formula & space group & functional & remark & result & lab value \\
\hline
rhombohedral AgBa$_{2}$N & R3m, #160 & DFT (PBEsol) & doubtful & direction-averaged optical dielectric constant 14.91; n$_{∞}$ (orientational average) 3.862 & - \\
Al2CO & P-4m2 & TM & - & electron effective mass m* 0.27 mₑ & - \\
hexagonal NaRbCsP & P6$_{3}$mc, #186 & LDA (VWN) & doubtful: it includes the strain energy of another functional's geometry & Rb$_{2}$NaP–Cs$_{2}$NaP mixing energy (P63/mmc endmembers as reference) 6.917 meV per atom & - \\
MgCd2Cl6 & C2/m & rVV10 & - & electron effective mass m* 0.38 mₑ & - \\
orthorhombic Au$_{5}$Ta & Cmmm, #65 & DFT (PBEsol) & without LO-TO splitting & highest optical phonon frequency at Γ 148 1/cm & - \\
tetragonal CdK$_{2}$SiS$_{4}$ & I-42m, #121 & r2SCAN meta-GGA & - & cell volume per atom 24.2 Å³/atom & - \\
monoclinic Ag$_{2}$B$_{2}$Te$_{3}$Se & C2, #5 & DFT (PBEsol) & - & calculated VBM–CBM gap 0.88 eV & - \\
Heusler SnMnCo$_{2}$ & - & HSE06 hybrid DFT & doubtful & cell volume per atom 15.0 Å³/atom & volume 13.57 Å³/atom (diffraction) \\